Crystal & Space group & lab value & Functional & Result \\
\hline
K₂TeI₆ & P2₁/c & - & hybrid DFT (HSE06) & calculated smallest direct gap 2.44 eV \\
Sr₂NiUO₆ & R3̄ & - & r2SCAN+U & formation enthalpy -2.93 eV atom⁻¹ \\
Zr₂MnCo₄Sn & R3̄m & - & DFT (r2SCAN) & largest atomic magnetic moment 3.58 μ_B; spontaneous magnetization 0.69 T; absolute value of the spin polarization at EF 99 %; magnetic energy difference ΔE = E_other − EFM (lowest-energy other order) 39 meV per magnetic atom \\
K₂Ac₃Te₄ & P3̄m1 & - & r2SCAN+rVV10 & formation enthalpy -1.55 eV atom⁻¹ \\
Rh3PdAl3 & R-3 & - & DFT (r2SCAN) & magnetic moment per atom 0.00 μB/atom \\
CuMoF₈ & P42₁2 & - & r2SCAN+U & largest atomic magnetic moment 0.70 μ_B; spontaneous magnetization 0.00 T \\
SrMgIn₃ & I4̄m2 & - & DFT (r2SCAN) & magnetic moment per atom 0.00 μB/atom \\
Mn₂CuH₅ & Imm2 & - & DFT (r2SCAN) & formation enthalpy 0.06 eV atom⁻¹ \\
CaMnO₄H₃ & P1̄ & - & r2SCAN+U+rVV10 & mean atomic volume 9.2 A^3/atom \\
EuAg & Pnma & - & DFT-PBE & formation enthalpy -0.34 eV atom⁻¹ \\
MnO & P6₃/mmc & MnO (manganosite, Fm-3m): formation enthalpy = -92 kcal/mol (298 K) & r2SCAN+U+rVV10 & formation enthalpy -1.94 eV atom⁻¹ \\
AlRuO4 & I41md & - & PBE, unrelaxed & average altermagnetic spin splitting (PBE) 0.086 eV; largest altermagnetic splitting between spin-up and spin-down bands in PBE 0.40 eV; direction-maximized transport spin polarization P_max (GGA-PBE) 48 %; highest magnetic moment on any atomic site at the PBE level 0.83 μ_B \\
CoSO₄ & Cmcm & formation enthalpy = -1.534 eV/atom (powder, 298.15 K, calorimetry) & DFT (r2SCAN) & formation enthalpy -1.41 eV atom⁻¹ \\
CuNi₄O₅ & C2/m & - & DFT (r2SCAN) & density ρ 6.85 g/cm^3; decomposition energy (negative if stable) 14 meV/atom; atomisation energy per atom 4.74 eV atom⁻¹ \\
Rb₃Lu₂InO₆ & C2/m & - & an optimally tuned hybrid (PBE-based) & optimally tuned short-range exact-exchange fraction 23.3 %; second central moment of the Wannier function used in the tuning procedure 3.30 Å² \\
SiS₂ & P4₁2₁2 & - & hybrid DFT (HSE06) & calculated VBM–CBM gap 3.10 eV \\
La₃Cu₄ThO₁₂ & Im3̄ & - & DFT (r2SCAN) & magnetic moment per atom 0.00 μB/atom \\
NiRuAl2 & Fm-3m & - & DFT (r2SCAN) & modulus of rigidity (G) 101 GPa; Young modulus 260 GPa \\
Cs₃AcBr₆ & R3̄c & - & r2SCAN+rVV10 & formation enthalpy -2.16 eV atom⁻¹ \\
CrBO3 & R-3c & - & DFT-PBE & density ρ 4.16 g/cm^3; decomposition energy (negative if stable) 8 meV/atom; atomisation energy per atom 6.11 eV atom⁻¹ \\
Ru3As4Te2 & Pnnm & - & r2SCAN+rVV10 & magnetic moment per atom 0.00 μB/atom \\
Ti₂VCo & Fm3̄m & - & DFT (r2SCAN) & magnetic moment per atom 0.46 μB/atom \\
CoMn2FeO6(OH)2 & Pm & - & DFT (r2SCAN) & magnetic moment per atom 0.07 μB/atom \\
thorite (ThSiO₄) & - & - & DFT (r2SCAN) & modulus of rigidity (G) 60 GPa; Young modulus 163 GPa \\
CdSiP₂ & I4̄2d & density = 4 g/cm³ (chalcopyrite) & DFT-PBE & density ρ 3.88 g/cm^3; atomisation energy per atom 3.29 eV atom⁻¹ \\
YScSe₃ & Pnma & - & DFT (r2SCAN) & magnetic moment per atom 0.00 μB/atom \\
Ag₃TaTe₄ & P4̄3m & - & hybrid DFT (HSE06) & formation enthalpy -0.34 eV atom⁻¹ \\
VSbO₅ & Cc & - & r2SCAN+U & density ρ 5.51 g/cm^3; decomposition energy (negative if stable) 37 meV/atom \\
Eu₂ZnN₂ & I4/mmm & - & DFT (r2SCAN) & largest atomic magnetic moment 6.45 μ_B; spontaneous magnetization 1.93 T; absolute value of the spin polarization at EF 92 %; magnetic energy difference ΔE = E_other − EFM (lowest-energy other order) 48 meV per magnetic atom \\
CeIrGa & P6̄2m & - & DFT (r2SCAN) & bulk elastic modulus 131 GPa \\
2H-NbTe₂ & - & - & r2SCAN+rVV10 & magnetic moment per atom 0.00 μB/atom \\
Li₂TcI₆ & C2/m & - & r2SCAN+rVV10 & formation enthalpy -0.66 eV atom⁻¹ \\